Q: What does DFT-LDA give for BaMgAu in P-62m (remark: doubtful: the cells may differ in a second way, such as a distortion that only some of them made, so their differences needn't come from the stated change)?
A: The density of states N(E) averaged over approximately EF ± 0.2 eV is 0.770 states/eV per atom.

Q: What does MACE-MPA-0+D3(BJ) (machine-learned potential) give for C11H12FIN4O3 in P1 (external pressure of 2 GPa)?
A: The lowest zone-center optical phonon frequency (negative if imaginary) is 52.30 cm⁻¹.

Task: estimate the r2SCAN meta-GGA result for FeCoPt in Pnma (on the lattice of FeCoNi).
Answer: computed bandgap energy 0.00 eV

Q: What does r2SCAN meta-GGA give for BiV2F9 in P321?
A: The mean atomic volume is 13.9 Å³ per atom.

Task: estimate the DFT (PBEsol) result for ordered Mg0.5Hg0.5S0.75Se0.25 in C2/m.
Answer: density of states N(E) averaged over approximately EF ± 0.4 eV 0.236 states/eV per atom

Task: estimate the HSE06 hybrid DFT result for SnBi2HfO6 in R3.
Answer: computed bandgap energy 2.57 eV

Q: What does r2SCAN+rVV10 give for HfPd2Se6 in C2/m (-2% biaxial strain in the (010) plane)?
A: The density of states N(E) averaged over approximately EF ± 0.2 eV is 0.128 states/eV per atom, the energy difference ΔE with respect to the unstrained lattice is 4.420 meV atom⁻¹ and the mean in-plane stress (negative in compression) is -1.536 GPa.

Q: What does HSE06 hybrid DFT give for Pt2Co3Si4 in P3m1?
A: The ΔHf is -0.11 eV atom⁻¹.

Q: What does PET-MAD-S 1.6 (machine-learned potential) give for Na2SnF6 in P-31m (remark: without LO-TO splitting)?
A: The highest-frequency Γ mode without LO–TO splitting is 570 cm⁻¹.

Task: estimate the r2SCAN meta-GGA result for Ta2Se3 in P21/m (+1.5% axial strain along [100] at fixed cross-section).
Answer: density of states N(E) averaged over approximately EF ± 0.2 eV 0.399 states/eV per atom

Task: estimate the HSE06@PBE result for a 2D sheet of AgP2BiSe6 (remark: doubtful).
Answer: electron affinity (EA) 3.88 eV

Q: What does DFT (PBEsol) give for alpha-Fe (+2% biaxial strain parallel to (110))?
A: The density of states N(E) averaged over approximately EF ± 0.2 eV is 0.948 states/eV per atom, the Fermi velocity averaged over the Fermi surface is 4.066 10⁵ m/s, the electron spin polarization in an energy window around EF is 44.32 %, the maximum site-projected spin moment is 2.133 μ_B, the E_MCA (positive: easy axis, negative: easy plane) is -0.017 meV atom⁻¹ and the magnetocrystalline anisotropy constant K (K > 0 for an easy axis) is -0.250 MJ/m³.
Experiment gives unstrained Fe (Im-3m) an ordered moment of 2.18 μB (for Fe, spin moment, 3d plus 4s, neutron diffraction). Experiment gives unstrained Fe (bcc, Im-3m) a magnetic anisotropy constant of 0.0481 MJ/m³ (298 K, K1).

Task: estimate the DFT-LDA result for InGaBi2 in P-4m2.
Answer: density of states N(E) averaged over approximately EF ± 0.2 eV 0.101 states/eV per atom, GH 19.02 GPa, Young's modulus (Voigt–Reuss–Hill average) 49.69 GPa, C11 70.31 GPa, C12 23.40 GPa and C13 33.99 GPa

Task: estimate the r2SCAN meta-GGA result for ordered FeIn0.125Ga0.125Al0.75 in Fmmm (spin-polarized, FM).
Answer: magnetic moment per atom 0.93 μ_B/atom

Q: What does DFT (PBEsol) give for FePb2TaO6 in I4/m (remark: not the ground state)?
A: The maximum site-projected spin moment is 3.920 μ_B.
Measurements on FePb2TaO6 (alloy, R3m) find an ordered moment of 3.08 μB (for Fe, 10 K, neutron powder diffraction).

Task: estimate the r2SCAN+D3(BJ) result for Hf2WS2Se4 in Cm.
Answer: density of states N(E) averaged over approximately EF ± 0.2 eV 0.473 states/eV per atom